Computed values

With PBEsol+DMFT, we obtain for orthorhombic intermetallic Fe2Pt2Ni3 in Cmmm (+1% uniaxial strain along [100]) a largest long-lived d-shell local moment in the paramagnetic state of 2.232 μ_B and an instantaneous d-shell moment (maximum over sites) of 2.597 μ_B.
Calculations on Nb2Ru5Co in Pmmm with PET-OMat-S (machine-learned potential) (remark: without LO-TO splitting) yield a highest optical phonon frequency at Γ of 209 1/cm.
With r2SCAN+D4, we obtain for PF3 in Ama2 (-0.75% biaxial strain in the (100) plane) (remark: doubtful) a directionally averaged hole effective mass (harmonic mean) of 5.029 mₑ.
With DFT (r2SCAN), we obtain for tetragonal YMnCuP2 (yttrium manganese copper phosphide) in I-4m2 (remark: not the ground state; doubtful: it relaxed to a cell whose proportions differ from the given one's by over 8%) a mean atomic volume of 16 Å3/atom.
Calculations on monoclinic H3CdSCl3 in Pm with HSE06+D3(BJ) yield a calculated direct gap Eg,dir of 3.704 eV.
Calculations on Mo2Se3Te in P-1 (P-1 order with 41% unlike pairs) with MACE-MPA-0 (machine-learned potential) (remark: doubtful: it includes the strain energy of another functional's geometry) yield a ΔHf of -0.5 eV/atom.
Calculations on Li2CaY3S6 in C2/m with r2SCAN-L yield a mean atomic volume of 21 Å3/atom.
Calculations on Zn7Cu in Fmmm (-1.5% biaxial strain in the (010) plane) with r2SCAN+D3(BJ) (remark: doubtful: the k-mesh, or the interpolation on it, may be too coarse) yield a D(E) averaged from about 0.2 eV below to about 0.2 eV above EF of 0.286 states/eV per atom.
With CHGNet 0.3.0+D3(BJ) (machine-learned potential), we obtain for monoclinic SrTiN2O8 in C2/c (-1.2% biaxial strain in the (100) plane) a total energy per atom referenced to zero strain of 1.422 meV/atom and an avg. in-plane stress (+ = tension) of -1.756 GPa.
With DFT (LDA), we obtain for rhombohedral NaNCO in R3m (+2.4% biaxial strain in the (0001) plane) a mean atomic volume of 13 Å3/atom. In the lab, unstrained NaNCO (R3m) shows a volume of 13.93 Å³/atom (diffraction).
Calculations on filled skutterudite LaRu4Sb12 (-0.75% uniaxial strain along [001]) with DFT-PBEsol yield a mean atomic volume of 23 Å3/atom.
Calculations on γ-TiCu in P4/nmm (+0.75% shear strain between [110] and [001]) with HSE12s yield a D(E) averaged from about 0.2 eV below to about 0.2 eV above EF of 0.470 states/eV per atom, a mean Fermi velocity ⟨vF⟩ of 4.425 10⁵ m/s, a total energy per atom referenced to zero strain of 0.215 meV/atom and a shearing stress of 0.598 GPa.